Relaxed structures from a DFT study of Cr on La's site in La2O3 (P-3m1)

They can include metastable forms and reference structures, such as a clean host or a free molecule. Learned potentials proposed many of the starting structures, and made any amorphous part.

A periodic cell (CrLa23O36, charge -2, atomic moments summing to 3.9 μB), relaxed in r2SCAN with forces of up to 0.17 eV/Å left:
60
Lattice="7.8705 0 -6.1266 -3.9353 6.8161 -6.1266 3.9353 6.8161 6.1266" pbc="T T T"
O 1.93 5.677 -8.388
O 5.977 5.742 -8.296
La 3.961 4.563 -7.659
La 1.976 7.915 -7.706
La 5.93 7.985 -7.678
O 3.927 9.159 -7.329
O 5.674 3.514 -6.299
O 0.018 6.774 -6.155
O 3.854 6.57 -6.108
O 6.182 10.352 -6.037
La 3.92 9.095 -4.776
La 5.947 12.438 -4.661
La 3.954 2.267 -4.625
La 5.882 5.618 -4.64
La -1.901 5.679 -4.595
La 1.969 5.694 -4.642
La 7.87 9.09 -4.637
La -0.018 9.207 -4.641
Cr 7.895 1.39 -4.38
O 5.859 7.948 -4.086
O 1.96 8.006 -4.054
O 3.933 11.348 -4.073
O 5.94 1.168 -4.044
O -1.963 8.023 -3.994
O 0.016 4.524 -3.911
O 3.903 4.502 -3.945
O 7.864 4.626 -3.892
O 7.955 11.363 -3.947
O 3.979 2.233 -2.186
O 5.872 5.732 -2.214
O 1.938 5.752 -2.212
O 0.007 9.121 -2.194
O 3.919 9.106 -2.25
O 7.834 9.061 -2.221
O 2.013 12.538 -2.192
O 0.011 2.286 -2.124
O 9.828 5.745 -2.085
La 1.974 7.981 -1.559
La 5.867 7.985 -1.569
La 3.935 11.356 -1.565
La 1.97 1.17 -1.453
La 3.904 4.559 -1.516
La 7.835 4.645 -1.547
La 0.023 11.422 -1.478
La 0.035 4.535 -1.436
La 9.842 8.039 -1.447
O 2.157 3.576 -0.147
O 0.042 6.844 -0.022
O 3.953 6.909 -0.018
O 7.803 6.862 -0.029
O 2.031 10.238 -0.023
O 5.84 10.218 -0.044
O 0.074 13.569 -0.032
O 5.633 3.621 0.094
La 5.874 5.715 1.492
La 3.942 9.089 1.52
La 1.919 5.683 1.56
O 3.894 4.629 2.249
O 1.987 7.968 2.211
O 5.906 8.002 2.207
